First-principles data

LDA (VWN) run on HfTiS4 (space group P-3m1, no. 164), +2.4% [0001] uniaxial strain, lateral dimensions fixed finished: calculated VBM–CBM gap = 0.1 eV
GW (G₀W₀@PBE) run on calcium hafnate (space group Pm-3m, no. 221), using the CaTiO3 cell parameters (remark: doubtful: the k-points may have missed a band edge, or a crossing of bands) finished: calculated VBM–CBM gap = 5.9 eV
GGA-PBE run on MoFeGa (space group I4mm), +3.6% uniaxial strain along [001] (remark: doubtful) finished: calculated VBM–CBM gap = 0.0 eV
GLLB-SC run on ScAl3N4 (space group Pm-3m, no. 221), +1% uniaxial deformation along [110] finished: calculated VBM–CBM gap = 4.1 eV
HSEsol run on rhombohedral rubidium germanium iodide, ε_biax = +3% in the (10-10) plane finished: calculated VBM–CBM gap = 0.8 eV
HSE run on Ru4Ge3C (space group R3, no. 146) (remark: doubtful: the step to a band edge, which was taken from another method's bands, may not hold here) finished: calculated VBM–CBM gap = 0.6 eV
GGA-PBEsol run on DyPt2Si2 (space group P4/nmm), on the lattice of LaPt2Si2 finished: calculated VBM–CBM gap = 0.0 eV
HSE06@PBE run on WSnO4 (space group Pnna, no. 52) finished: calculated VBM–CBM gap = 2.1 eV [lab value: band gap = 1.7 eV (α, orthorhombic)]
HSE06@PBE run on In2SeS (space group R3m, no. 160), under 4 GPa finished: calculated VBM–CBM gap = 1.2 eV
r²SCAN run on VRu2NbO8 (space group Pm) finished: calculated VBM–CBM gap = 0.0 eV
GW (G₀W₀@PBE) run on Si3Ge5 (space group Cm, no. 8), ε_biax = +0.5% in the (001) plane finished: calculated VBM–CBM gap = 0.7 eV
PBE+D3(BJ) run on zinc-blende AlP (space group F-43m), +1.6% biaxial strain in the (001) plane finished: calculated VBM–CBM gap = 1.4 eV [lab value: unstrained AlP (F-43m): band gap = 2.4 eV (300 K)]
RPBE+D3 run on As2S3 (space group C2/m), on the lattice of As2Se3 finished: calculated VBM–CBM gap = 0.7 eV [lab value: unstrained As2S3 (amorphous): optical gap = 2.32 eV (298 K, Tauc gap)]
LDA run on 3C-silicon carbide (space group F-43m, no. 216) finished: calculated VBM–CBM gap = 1.4 eV [lab value: band gap = 2.2 eV (3C, bulk)]
HSE06@PBE run on Zr2GeSiO8 (space group R3m), at 1.5 GPa finished: calculated VBM–CBM gap = 6.3 eV
PBE0@PBE run on gallium(III) nitride (space group P6_3/mmc, no. 194) finished: calculated VBM–CBM gap = 3.2 eV [lab value: GaN (2H, P63mc): band gap = 3.39 eV (direct)]
LDA run on Co2FeAl (space group Fm-3m, no. 225) finished: calculated VBM–CBM gap = 0.0 eV
revPBE run on Te (space group Pm-3m) finished: calculated VBM–CBM gap = 0.0 eV [lab value: Te (P3221): band gap = 0.33 eV]
GGA-PBE run on La2NiSnO6 (space group Fm-3m, no. 225), under 10 GPa finished: calculated VBM–CBM gap = 0.3 eV
WC run on Ag3Cu3Al2 (space group Pm), on the lattice of Ag3Cu3Sn2 finished: calculated VBM–CBM gap = 0.0 eV
HSE06@PBE run on WMoS4 (space group P-6m2, no. 187) finished: calculated VBM–CBM gap = 1.4 eV [lab value: WMoS4 (alloy, P63/mmc): band gap = 1.4 eV (photoluminescence at ambient conditions)]
r²SCAN run on TiWSi4 (space group Amm2, no. 38), ε_biax = -3.6% in the (001) plane finished: calculated VBM–CBM gap = 0.0 eV
r2SCAN+SOC run on Zn4ZrN2As2 (space group P4/mmm, no. 123) finished: calculated VBM–CBM gap = 0.0 eV
PBE0@PBE run on Li8S3O (space group Pm-3m, no. 221), ε_biax = +0.75% in the (001) plane finished: calculated VBM–CBM gap = 4.7 eV